Computed values

| Formula | Space group | Case | experimental value | Functional | Remark | Result |
|---|---|---|---|---|---|---|
| Ba₄PoTe₃ | Pm3̄m, cubic | - | - | r2SCAN meta-GGA | - | ρ 5.291 g/cm^3; nearest-neighbor distance averaged over all atoms 3.551 Å; lattice parameter a 7.101 Å; mean interatomic distance between polonium and its 6 nearest neighbouring atoms 3.551 Å; mean interatomic distance between tellurium and its 6 nearest neighbouring atoms 3.551 Å |
| TiSnSe₄ | C2/m, monoclinic | -1.2% equibiaxial strain in (100) | - | HSE06+D3(BJ) | - | DOS within ~0.2 eV of EF 0.159 states/eV per atom; E_strained − E_unstrained 2.729 meV/atom; mean biaxial stress (tension positive) -1.498 GPa |
| KLiCdO2 | P3m1 | - | - | DFT (PBEsol) | - | computed band gap Eg 1.26 eV |
| Sn2Bi2STe4 | R3m | on the lattice of Ge2Bi2STe4 | - | r2SCAN+rVV10 | - | nearest-neighbor distance averaged over all atoms 2.937 Å; average distance from the Sn site to its 3 nearest neighbors 2.803 Å |
| NaLi2AuI4 | I-42m | on the lattice of NaLi2AgI4 | - | r2SCAN meta-GGA | - | average ε∞ 3.493; direction-averaged n(0) 1.869; optical anisotropy Δn (ne − no) 0.047 |
| magnesium aluminate | Cmcm, orthorhombic | uniaxial strain ∥ [001]: -0.5% | unstrained MgAl2O4 (Fd-3m): volume = 9.45 Å³/atom (diffraction) | DFT (PBEsol) | - | atomic volume 8.6 Å^3/atom |
| rhombohedral gadolinium oxyfluoride | - | - | - | r2SCAN0 | - | magnetic moment 2.33 μ_B/atom |
| Mg₂TaN₃ | Cmc2₁, orthorhombic | - | - | DFT-LDA | - | average ε∞ 5.265; direction-averaged n(0) 2.295 |
| ScInAl2N4 | C2/m | - | - | r2SCAN meta-GGA | without LO-TO splitting | highest Γ-point phonon frequency 675 1/cm |
| Ta₂NbIn | P4/mmm, tetragonal | lattice fixed to that of Zr₂NbIn | - | r2SCAN meta-GGA | - | DOS within ~0.2 eV of EF 0.552 states/eV per atom; direction-averaged Drude plasma frequency 3.564 eV; Drude ħω_p (ab-plane component) 4.014 eV; bulk resistivity × MFP, directional mean 17.19 10⁻¹⁶ Ω m²; ρλ figure of merit for basal-plane transport 13.73 10⁻¹⁶ Ω m² |
| CsVOBrCl3 | P1 | +1% biaxial strain in the (100) plane | - | DFT (PBEsol) | doubtful | average ε∞ 3.664; direction-averaged n(0) 1.914 |
| AgZn₂InO₄ | I4̄2m, tetragonal | -3% [110] uniaxial strain, lateral dimensions fixed | - | r2SCAN+D4+SOC | doubtful: the gap is so narrow that the bands may be crossed or inverted | computed band gap Eg 0.02 eV |
| CuGePSe | R3m, rhombohedral | - | - | r2SCAN meta-GGA | - | ρ 5.022 g/cm^3; nearest-neighbor distance averaged over all atoms 2.279 Å; lattice parameter a 3.846 Å; lattice parameter c 19.05 Å; average distance from the Se site to its 4 nearest neighbors 2.369 Å |
| Co3Ga2Ge | Cmmm | +1.2% shear strain between [100] and [001] | - | DFT-LDA | - | DOS within ~0.2 eV of EF 0.509 states/eV per atom; electron spin polarization in an energy window around EF 35.22 %; highest spin magnetic moment among all atomic sites 0.533 μ_B |
| B₃As₂Sb | P4̄m2, tetragonal | - | - | r2SCAN meta-GGA | - | atomic volume 15.1 Å^3/atom |
| Co₃Nb₂O₈ | P1̄, triclinic | - | - | DFT (PBEsol) | - | atomic volume 10.6 Å^3/atom |
| Fe3Ge | Pm-3m | -0.8% biaxial strain in the (001) plane | unstrained Fe3Ge (cubic L1_2 (ε1), Pm-3m): saturation moment per atom = 1.65 μB (0 K) | LDA+SOC | - | magnetic moment 1.55 μ_B/atom |
| ZrNbTi2N4 | Pmm2 | - | - | PET-OMat-S (machine-learned potential) | - | lowest zone-center optical phonon frequency (negative if imaginary) 169.6 1/cm |
| TaRu₃Ge₂ | P4/mmm, tetragonal | uniaxial strain ∥ [001]: -1.6% | - | DFT (PBEsol) | - | lowest zone-center optical phonon frequency (negative if imaginary) 88.04 1/cm |
| Ti₄ZnPd | Cmmm, orthorhombic | - | - | PET-OMat-S (machine-learned potential) | - | incompressibility 115 GPa |
| Na₅BiF₈ | C2/m, monoclinic | - | - | SevenNet-0 (machine-learned potential) | without LO-TO splitting | highest Γ-point phonon frequency 393 1/cm |
| BiNbO4 | I41/amd | - | - | DFT (PBEsol) | - | lowest zone-center optical phonon frequency (negative if imaginary) 50.43 1/cm; average ε∞ 5.287; direction-averaged n(0) 2.299; optical anisotropy Δn (ne − no) 0.247 |
| Ag₅Cu₃ | P4/mmm, tetragonal | - | - | rMS-RPBEl | doubtful: it includes the strain energy of another functional's geometry | formation enthalpy 0.04 eV/atom |
| VFeIrPt | Pmmm, orthorhombic | - | - | RPA@PBEsol | doubtful: it includes the strain energy of another functional's geometry | formation enthalpy -0.42 eV/atom |
| Sc₃AlN | P6₃/mmc, hexagonal | - | Sc3AlN (Pm-3m): resistivity = 41.2 μΩ cm (single crystal, film, 295 K) | r2SCAN meta-GGA | - | electron-phonon resistivity at 300 K 57.5 μΩ cm |
| PtNiCuAl3 | P4mm | - | - | r2SCAN-L | - | formation enthalpy -0.59 eV/atom |
| Mg2LaPtGa | I4mm | - | - | PET-MAD-S 1.6 (machine-learned potential) | - | Hill shear modulus 19.71 GPa; Young's modulus (Voigt–Reuss–Hill average) 54.18 GPa; second-order elastic constant C11 89.74 GPa; second-order elastic constant C12 64.02 GPa; second-order elastic constant C13 60.08 GPa; second-order elastic constant C33 100.4 GPa |
| ordered Ta₀.₇₅Nb₀.₂₅Ru | Imm2, orthorhombic | - | - | PET-OMAD-S (machine-learned potential) | - | incompressibility 251 GPa |
| Hg₄At₃Br₅ | Cm, monoclinic | - | - | r2SCAN+D3(BJ) | - | atomic volume 36.4 Å^3/atom |
| BaCaPd | P2₁/m, monoclinic | lattice fixed to that of BaCaNi | - | r2SCAN meta-GGA | - | lowest zone-center optical phonon frequency (negative if imaginary) 57.45 1/cm |
| chalcopyrite AgTlSe2 | I-42d | - | - | r2SCAN meta-GGA | - | ρ 6.671 g/cm^3; nearest-neighbor distance averaged over all atoms 2.655 Å; lattice parameter a 6.176 Å; lattice parameter c 12.27 Å; average distance from the Tl site to its 4 nearest neighbors 2.697 Å |
| VFeB2 | Amm2 | at 10 GPa | - | SOGGA11 | - | atomic volume 8.7 Å^3/atom |